Simulation summary

* CeOs4P12 (cerium osmium phosphide) [Im-3]: rev-vdW-DF2 formation energy per atom -0.7 eV per atom
* Co3S4 (tricobalt tetrasulfide) [Fd-3m]: PBE0 volume per atom 16 Å3/atom; vs experiment: volume 14.84 Å³/atom (diffraction)
* zircon-type yttrium arsenate: r²SCAN cell length a 7.067 Å, c lattice constant 6.297 Å; vs experiment: a = 7.039, c = 6.272 Å (chernovite, single crystal)
* alpha-molybdenum disilicide [I4/mmm]: PBEsol isotropic shear modulus 190 GPa, Young's modulus of a randomly oriented polycrystal 444 GPa, effective isotropic Poisson ratio 0.165, second-order elastic constant C11 416 GPa, second-order elastic constant C12 123 GPa, second-order elastic constant C13 96.6 GPa; vs experiment: shear modulus 164.8 GPa (tetragonal, sample density 5.991 g/cm3, about 96% dense), Young's modulus 440 GPa (at room temperature), Poisson's ratio 0.17 (ceramic), C11 410 GPa (C11b, single crystal, 0 K values), C12 115 GPa (C11b, single crystal, 0 K values), C13 83.8 GPa